DFT results

We ran r2SCAN+U on KMnF3 (space group Imma) and found that its per-atom electron population of the occupied K(3p) states is 6.0, its occupied K 3p band center relative to the valence band maximum is -12.40 eV, its per-atom electron population of the occupied Mn(3d) states is 5.2, its occupied Mn 3d band center relative to the valence band maximum is -1.56 eV, its per-atom electron population of the occupied F(2p) states is 5.8 and its occupied F 2p band center relative to the valence band maximum is -4.12 eV. When monoclinic Sc2Mg3Ag2 (space group #12) is calculated with r²SCAN, the mean Bader basin volume V_Bader of Sc is 14.4 Å³, the mean Bader basin volume V_Bader of Mg is 15.7 Å³ and the mean Bader basin volume V_Bader of Ag is 37.5 Å³. When monoclinic SrRuO4F (space group #12) is calculated with HSE, the largest absolute integrated magnetization in any Ru atomic sphere is 0.37 μB and the largest absolute integrated magnetization in any O atomic sphere is 0.15 μB. When Y3Pt4Al7 (space group C2/m) is calculated with r²SCAN, the cell volume per atom is 18.2 Å³/atom. When Ta2O5 (space group Pbam) is calculated with r²SCAN, the mean net atomic charge of Ta from Bader analysis is 3.00 e and the mean net atomic charge of O from Bader analysis is -1.20 e. We ran r2SCAN+rVV10 shifted to the HSE06 gap on monoclinic CdInGaTe2Se2 (space group #5) and found that its calculated absorption edge offset above E_g is 0.16 eV, its direct absorption edge (α = 10 μm⁻¹) is 2.79 eV, its direct-transition absorption coefficient α(589 nm) is 2.1 per μm and its ideal solar cell efficiency η (thickness L = 0.5 μm, direct absorption) is 22.4 %. When rhombohedral CdPtF6 (space group #148) is calculated with r²SCAN, the cadmium electric field gradient (V_zz) is -1.62 ×10²¹ V/m², the (V_xx − V_yy)/V_zz at the Cd site is 0.00, the fluorine electric field gradient (V_zz) is 21.9 ×10²¹ V/m² and the (V_xx − V_yy)/V_zz at the F site is 0.20. We ran r²SCAN on Nb2Ni3Ru3 (space group Pmmm) and found that its calculated band gap is 0.00 eV. We ran r²SCAN on MnPd2Te3 (space group C2/m) and found that its Fermi-level density of states g(E_F) in the presence of SOC is 0.59 per eV per atom. We ran r2SCAN+rVV10 on monoclinic CaLaO2I (space group #11) and found that its m_h* along b is 1.8 m₀, its hole effective mass at 4° from the c* axis is 2.9 m₀ and its m_h* (4° from a) is 20 m₀. We ran r²SCAN on tetragonal Ti4Nb3Sn (space group #123) and found that its bulk modulus K is 125 GPa. We ran r²SCAN on rhombohedral AuRhS2 (space group #166) and found that its C11 is 151 GPa, its C12 is 64.5 GPa, its C13 is 92.1 GPa, its C33 is 328 GPa, its C44 is 19.7 GPa and its C14 is -2.3 GPa. When normal spinel dimagnesium titanate is calculated with r²SCAN, the hydrostatic pressure coefficient of the energy gap is 14.8 meV/GPa, the calculated dE_g/d ln V is -2.48 eV, the calculated direct band gap deformation potential ∂E_g,dir/∂ln V is -3.05 eV and the bulk modulus −V(∂P/∂V) is 167 GPa. Experimentally, it has a bulk modulus of 166 GPa (cubic inverse spinel, powder, 300 K, high-pressure XRD). When La2TiRh3As4 (space group P-4m2) is calculated with r²SCAN, the ε_1 at 633 nm is 2.6 and the ε_2 at 633 nm is 18. We ran r²SCAN on triclinic PdAuF6 (space group #2) and found that its effective mass m_n* for electrons 6° away from [01−1] is 1.7 m₀ and its electron effective mass along [011] is 4.7 m₀. We ran r²SCAN on monoclinic aluminium thiophosphate (AlPS4) (space group #12) and found that its r2SCAN gap without SOC is 2.31 eV.